Within DFT (PBEsol), CdH2 in Pbcn is found to have a ΘD (elastic) of 280.9 K.
Within r2SCAN+SOC, LaPdSi2 in Cmcm is found to have a calculated energy gap of 0.00 eV.
Within TASK, B6NP5 in Pmm2 ((001) in-plane biaxial strain of +3%) is found to have an onset of the high-absorption region (α ≥ 10/μm) of 3.770 eV, a reflectance (589 nm) of 25.51 %, a RI at 589 nm of 3.040, an optical extinction coefficient at a wavelength of 589 nm of 0.047, a RI at 193 nm of 4.394 and an optical extinction coefficient at a wavelength of 193 nm of 2.236.
Na2TaBiO6 in R3 was studied in MACE-MPA-0 (machine-learned potential), where its lowest optical-branch frequency at the BZ center (negative for an imaginary mode) equals 17.54 cm^-1.
LaAu2 in Cmmm was studied in r2SCAN meta-GGA, where its enthalpy of formation equals -0.90 eV/atom.
Within DFT (PBEsol), Co2Cu5 in R-3m is found to have a lattice constant a of 2.493 angstrom, a length of lattice vector c of 43.14 angstrom, a mass per unit volume of 9.344 g cm⁻³ and an average nearest-neighbor distance ⟨dNN⟩ of 2.461 angstrom.
Fe14AlSn in Cmmm ((010) in-plane biaxial strain of -2%) was studied in HSE06 hybrid DFT, where its calculated energy gap equals 0.00 eV.
La3Sb2Te in P-3m1 was studied in DFT (PBEsol), where its lowest optical-branch frequency at the BZ center (negative for an imaginary mode) equals 71.60 cm^-1.
As measured, unstrained Bi2Te2Se (kawazulite, rhombohedral tetradymite-type, R-3m) has a band gap of 0.3 eV (single crystal, 295 K, infrared reflectance with Kramers-Kronig analysis). Within TM, kawazulite (Bi2Te2Se) (uniaxial strain ε = -0.75% along [1-100]) is found to have a calculated energy gap of 0.39 eV.
NbMn3Ga2C2 in P3m1 (non-spin-polarized) was studied in DFT (PBEsol), where its volume per atom equals 11.5 Å³/atom.
Within BEEF-vdW, BaCuO2 in P4/nmm (remark: doubtful) is found to have an enthalpy of formation of -1.64 eV/atom.
Mg2Cd2ZnS5 in Imm2 was studied in HSE06 hybrid DFT, where its calculated smallest direct gap equals 3.112 eV and its median energy of optical excitations equals 7.543 eV.
PtAg6 in R-3m (under 10 GPa pressure) was studied in DFT (PBEsol), where its calculated energy gap equals 0.00 eV.
Mo2NiPt in Pmm2 was studied in r2SCAN meta-GGA, where its longest center-to-vertex distance in the Mo coordination polyhedron equals 2.837 angstrom.
Experiment gives LiO (P63/mmc) an optical gap of 3.0 eV (powder, 295 K, UV/Vis diffuse reflectance). Within GW (G0W0 from PBE), hexagonal LiO is found to have a calculated energy gap of 5.31 eV.
In the lab, Kr (solid) at ambient pressure shows a band gap of 11.6 eV (direct). Kr in P6_3/mmc (under 1.5 GPa pressure) was studied in HSE06+D3, where its calculated energy gap equals 8.80 eV.